First-principles data

With r2SCAN+rVV10, we obtain for orthorhombic Th2CrN3 (Immm) a computed band gap of 0.00 eV.

With r2SCAN with independent particles and rev-vdW-DF2's gap, where absorption reaches 1 per μm, we obtain for monoclinic Ga2InSe3 (C2/m) a photon energy at which absorption reaches 1 per μm of 1.35 eV.

With DFT-HSE06, we obtain for rhombohedral Pb2NaRbO3 (R32) a volume of 22.1 Å³ per atom.

Calculations on rhombohedral TaTe2O6Cl (R-3m) with r2SCAN+rVV10 yield a lowest optical vibration at Γ of -62 cm⁻¹ and a highest vibration at Γ, with the longitudinal shift of 1033 cm⁻¹.

With DFT-r2SCAN, we obtain for tetragonal LiSi (I41/a) a volume of 15.6 Å³ per atom. Measurements on LiSi (I41/a) find a volume of 15.70 Å³/atom (293 K, diffraction).

Calculations on CsUNbO6 (P21/c) with DFT-r2SCAN yield a volume of 19.0 Å³ per atom. When it is measured, the volume is 18.50 Å³/atom (diffraction).

Calculations on rhombohedral LaCaNSe (R3m) with DFT-r2SCAN yield a density of 5.14 g/cm³, an energy above competing phases of 97 meV/atom and a cohesive energy of 5.16 eV/atom.

With an optimally tuned hybrid (PBE-based, with a spin-orbit correction), we obtain for trigonal Rb2OTe (P31m) a computed excess of the least direct gap over the band gap, by the optimally tuned hybrid of 0.01 eV.

With r2SCAN+rVV10, we obtain for cubic BiPdPo (P213) a volume of 26.2 Å³ per atom.

Calculations on tetragonal Co4YP3 (P4/mmm) with DFT-r2SCAN (remark: the magnetic order is undecided) yield a largest atomic moment of 0.44 μB, a magnetisation of 0.00 T, a size of the spin polarisation at Fermi level of 0.0 % and a lead of parallel spins over the best other order of -2 meV per magnetic atom.

With DFT-HSE06, we obtain for ZnCN2 (R3m) a volume of 12.5 Å³ per atom. Experiment gives ZnCN2 (I-42d) a volume of 13.16 Å³/atom (293 K, diffraction).

With DFT-r2SCAN, we obtain for Na4Ti11O24 (C2/m) an electronic permittivity of 4.82, a lowest optical vibration of 30 cm⁻¹, a highest vibration at Γ, with the longitudinal shift of 1005 cm⁻¹ and a frequency of Na in step with its own copies of 127 cm⁻¹.

Calculations on hexagonal CdPdLu (P-62m) with DFT-r2SCAN yield a volume of 20.6 Å³ per atom.

With HSE06+D3, we obtain for orthorhombic Hg2AgTe2I (Imm2) a computed band gap of 0.91 eV.

With DFT-r2SCAN, we obtain for Ag3YCl6 (R-3) an energy of formation of -1.43 eV per atom.

With optB86b-vdW, we obtain for monoclinic Al3PS3 (Cm) a net moment of 0.00 μB per atom.

With r2SCAN+rVV10 with spin-orbit coupling, we obtain for LaOs2Ge2 (I4/mmm) (element: La) a field gradient Vzz at La of -19.13 10²¹ V/m², an asymmetry η of the gradient at La of 0.00, a quadrupole coupling of ¹³⁹La of 95.28 MHz and a frequency of ¹³⁹La's highest NQR line of 20.42 MHz.

With anisotropic Eliashberg theory in PBEsol, we obtain for cubic Tl2LaCa (Fm-3m) a superconducting temperature by anisotropic Eliashberg theory of 2.0 K.

With DFT-HSE06, we obtain for TlAgSe (Pnma) a computed band gap of 1.15 eV.

With r2SCAN, from the optical spectrum, we obtain for cubic AlPd2Lu (Fm-3m) a plasma energy of the free electrons of 6.23 eV.

Calculations on cubic TaRaO3 (Pm-3m) with DFT-r2SCAN yield a net moment of 0.00 μB per atom.

With DFT-r2SCAN, we obtain for tetragonal ReTaTi2 (I4/mmm) an energy of formation of -0.24 eV per atom.

Calculations on tetragonal Bi2Rh6Cs3As4 (I4/mmm) with DFT-r2SCAN yield a computed band gap of 0.00 eV.

With r2SCAN+rVV10, we obtain for tetragonal TlLiSe (P4/nmm) a mean electron mass of 0.26 electron masses.